Calculated properties

Q: What does hybrid DFT (HSE06) give for NbFeO₄ (space group Cc)?
A: The formation energy per atom is -2.31 eV atom⁻¹.

Task: estimate the DFT (r2SCAN) result for the (21-31) surface of LaCo3Pt2 (space group P6/mmm).
Answer: work function φ 3.83 eV

Q: What does hybrid DFT (HSE06) give for Sn₂TeI₂ (space group Pnma)?
A: The calculated direct band gap is 1.65 eV.

Q: What does DFT (r2SCAN) give for Cd₂Na₃SbO₆ (space group Fddd)?
A: The bulk elastic modulus is 98 GPa.

Task: estimate the DFT (r2SCAN) result for Cd₄Ag₁₅O₂₀ (space group P4/m).
Answer: total magnetic moment per atom 0.00 μB per atom

Task: estimate the DFT (r2SCAN) result for AlO₂H (space group C2/m).
Answer: bulk elastic modulus 127 GPa
Experimentally, AlO2H (Pmn21) has a bulk modulus of 162.9 GPa (single crystal, Brillouin scattering).

Task: estimate the hybrid DFT (HSE06) result for Na8Bi7SbO24 (space group R3).
Answer: V/N 14.2 Å3/atom

Q: What does optB86b-vdW give for CuIrBa₂ (space group R3m)?
A: The total magnetic moment per atom is 0.00 μB per atom.

Task: estimate the r²SCAN+rVV10 result for Zn8SnS8Cl4 (space group P-42m).
Answer: total magnetic moment per atom 0.00 μB per atom

Task: estimate the DFT (r2SCAN) result for CsBa2Ta3O10 (space group P4/mmm).
Answer: density 7.38 g/cm3, decomposition energy ΔEd (compound minus competing phases) -4 meV per atom and cohesive energy 6.74 eV atom⁻¹

Q: What does hybrid DFT (HSE06) give for Mg₅Cs₂B₄N₈ (space group C2/c)?
A: The calculated Eg is 3.76 eV.

Q: What does DFT (r2SCAN) give for the (0001) surface of La3S2F2 (space group R-3m)?
A: The work function φ is 1.71 eV.

Task: estimate the DFT (r2SCAN) result for the (010) surface of Zr2TaC2 (space group C2/c).
Answer: surface formation energy 2.56 J m-2

Q: What does DFT (r2SCAN) give for CeGe₇O₁₆(1 0 2̄) (space group C2)?
A: The surface formation energy is 1.05 J m-2.

Task: estimate the r²SCAN+rVV10 result for ThBaSbS (space group P4/nmm).
Answer: shear elastic modulus 33 GPa and tensile modulus 85 GPa

Q: What does the study of doping limits (r²SCAN+rVV10, against HSE06's band edges) give for Sc₂LiNaTe₄ (space group P3̄m1)?
A: The p-type pinning level E_pin − E_VBM is -0.19 eV and the EC − EF at the n-type doping limit is -0.37 eV.